Simulation summary

With GGA-PBEsol, we obtain for Li9Ge4 (P63/mmc) a density of states within about 0.4 eV of the Fermi energy of 0.203 states/eV per atom.
Calculations on Al5GaN3As3 (No. 156) (fixed GaAl5N3P3 cell) with GGA-PBEsol yield a density of states within about 0.4 eV of the Fermi energy of 0.120 states/eV per atom, a Voigt–Reuss–Hill shear modulus of 38.53 GPa, a polycrystalline Young's modulus (Hill) of 105.1 GPa, a C11 of 176.7 GPa, a C12 of 91.80 GPa and a C13 of 104.0 GPa.
With GGA-PBE, we obtain for Mo5WN6 (No. 12) (+1.5% shear deformation between [100] and [010]) a density of states within about 0.4 eV of the Fermi energy of 0.485 states/eV per atom, a strain energy per atom of 1.795 meV per atom and a shear stress σs of 3.818 GPa.
Calculations on NbMo2N3 (P-6m2) (+1% biaxial strain in the (10-10) plane, other dimensions held) with r²SCAN yield a density of states within about 0.4 eV of the Fermi energy of 0.432 states/eV per atom, a strain energy per atom of 5.187 meV per atom and an average of the two in-plane principal stresses (tension taken as positive) of 8.331 GPa.
Calculations on TaSTe (F-43m) with GGA-PBE (remark: doubtful) yield a density of states within about 0.4 eV of the Fermi energy of 0.650 states/eV per atom.
With GGA-PBEsol, we obtain for silver aluminum telluride (No. 6) (uniaxial strain ∥ [100]: -1.5%) (remark: doubtful: the average over energy may be far from the value at the Fermi level itself, and can even change the other way) a density of states within about 0.4 eV of the Fermi energy of 0.456 states/eV per atom.
Calculations on GaInSb2 (No. 21) (+1.5% shear deformation between [010] and [100]) with GGA-PBEsol yield a density of states within about 0.4 eV of the Fermi energy of 0.408 states/eV per atom, a strain energy per atom of 0.374 meV per atom and a shear stress σs of 0.328 GPa.
With GGA-PBEsol, we obtain for NiSbS (P213) a density of states within about 0.4 eV of the Fermi energy of 0.439 states/eV per atom.
Calculations on NbTaC2 (No. 174) with GGA-PBE yield a density of states within about 0.4 eV of the Fermi energy of 0.539 states/eV per atom.
With PW91, we obtain for antiperovskite Mn3GaC (Pm-3m) (spins alternating (111) planes) a density of states within about 0.4 eV of the Fermi energy of 0.791 states/eV per atom, a largest on-site spin moment of 2.012 μB and an energy relative to the FM-initialized state of -25.81 meV per Mn atom. Measurements on Mn3GaC (Pm-3m) find an ordered moment of 1.54 μB (powder, for Mn, 150 K, neutron diffraction).
Calculations on Al4Ru8Nb3Ti (No. 166) (+2.4% (0001) biaxial strain) with GGA-PBEsol yield a density of states within about 0.4 eV of the Fermi energy of 0.275 states/eV per atom, a strain energy per atom of 20.09 meV per atom and an average of the two in-plane principal stresses (tension taken as positive) of 9.514 GPa.
Calculations on ScBa2Ag3O7 (Pmmm) (at 8 GPa) with r²SCAN yield a density of states within about 0.4 eV of the Fermi energy of 0.139 states/eV per atom.
Calculations on Cu7Co2Fe3 (No. 115) (at 8 GPa) with RPBE yield a density of states within about 0.4 eV of the Fermi energy of 0.863 states/eV per atom, a near-EF spin polarization of -62.49 % and a largest on-site spin moment of 2.606 μB.
Calculations on W2NCl8 (P-1) (+1% biaxial strain in the (001) plane) with rev-vdW-DF2 (remark: doubtful) yield a density of states within about 0.4 eV of the Fermi energy of 0.424 states/eV per atom.
With r²SCAN, we obtain for Al4In2N3Sb3 (No. 156) (fixed Ga2Al4N3Sb3 cell) a density of states within about 0.4 eV of the Fermi energy of 0.255 states/eV per atom.
Calculations on VTi2WO8 (No. 35) with r²SCAN yield a density of states within about 0.4 eV of the Fermi energy of 0.305 states/eV per atom, a near-EF spin polarization of 73.74 % and a largest on-site spin moment of 1.899 μB.
With GGA-PBEsol, we obtain for NbSi5C3Ge3 (No. 156) a density of states within about 0.4 eV of the Fermi energy of 0.306 states/eV per atom.
Calculations on Pd3YN2I2 (No. 9) with GGA-PBE yield a density of states within about 0.4 eV of the Fermi energy of 0.406 states/eV per atom.
Calculations on Ni9Fe2Mn (No. 123) (+1% (001) biaxial strain) with WC yield a density of states within about 0.4 eV of the Fermi energy of 0.789 states/eV per atom, a near-EF spin polarization of -36.29 % and a largest on-site spin moment of 3.307 μB.
With GGA-PBEsol, we obtain for NbCo2Li3O6 (No. 12) a density of states within about 0.4 eV of the Fermi energy of 0.280 states/eV per atom, a near-EF spin polarization of -63.22 % and a largest on-site spin moment of 2.526 μB.
Calculations on ReMo2WS8 (No. 187) (-1.2% (0001) biaxial strain) with DFT-LDA yield a density of states within about 0.4 eV of the Fermi energy of 0.241 states/eV per atom.
Calculations on iron monoantimonide (No. 194) (moments aligned ferromagnetically) with GGA-PBE yield a density of states within about 0.4 eV of the Fermi energy of 0.968 states/eV per atom, a near-EF spin polarization of -41.66 % and a largest on-site spin moment of 1.376 μB.
With GGA-PBEsol, we obtain for Co3Pt2PdO6 (No. 12) (+1.2% (001) biaxial strain) a density of states within about 0.4 eV of the Fermi energy of 0.273 states/eV per atom, a strain energy per atom of 3.529 meV per atom and an average of the two in-plane principal stresses (tension taken as positive) of 4.919 GPa.
Calculations on FeB-type titanium monosilicide (No. 62) with vdW-DF-cx (remark: doubtful: the average over energy may be far from the value at the Fermi level itself, and can even change the other way) yield a density of states within about 0.4 eV of the Fermi energy of 0.405 states/eV per atom.